Computed values

InHf2C (R3m) by vdW-DF-cx => volume 17.3 Å3/atom
KScF4 (P4/mmm), lattice parameters set to ScAgF4 values by DFT-PBEsol => static εr 12.1
ZnCdMg6Te8 (P4/mmm) by BLYP (remark: doubtful: it includes the strain energy of another functional's geometry) => formation energy -0.70 eV atom⁻¹
GaLiSTe (I212121) by DFT (r2SCAN) => directionally averaged hole effective mass (harmonic mean) 0.457 m₀
Bi2O2Se (I4/mmm), shear strain of +2.4% between the [100] and [001] directions by DFT (r2SCAN) => frequency of the lowest Γ-point optical mode (negative values denote imaginary frequencies) 23.93 cm⁻¹, average κL at 300 K 1.758 W m-1 K-1, κ_lat ⊥ c at 300 K 2.133 W m-1 K-1, κph ∥ c at 300 K 1.008 W m-1 K-1, directionally averaged lattice thermal conductivity at 300 K without isotope scattering 1.763 W m-1 K-1; vs observed: unstrained Bi2O2Se (I4/mmm): thermal conductivity = 1 W/(m K) (polycrystal, 295 K, measured total); unstrained Bi2O2Se (I4/mmm): thermal conductivity = 1.74 W/(m K) (single crystal, in the basal plane, 300 K, frequency-domain thermoreflectance), thermal conductivity = 0.92 W/(m K) (single crystal, along c, 300 K, frequency-domain thermoreflectance)
SnTlI3 (R-3) by rVV10 => ΘD (elastic) 51.59 K
SnHf2Ba3O9 (P-3m1), lattice parameters set to Ba3Ti2SnO9 values by BLYP => calculated VBM–CBM gap 4.62 eV
delafossite YCuO2 (R-3m), +1% biaxial strain in the (11-20) plane by DFT (r2SCAN) => lattice parameter a 3.552 Å, c-axis length 17.17 Å, mass per unit volume 4.943 g/cm^3, average distance from each atom to its closest neighbor 1.937 Å, shortest Y nearest-neighbour distance 2.287 Å, largest Y–ligand distance in the first coordination shell 2.302 Å; vs observed: unstrained YCuO2 (delafossite, R-3m): a = 3.533, c = 17.136 Å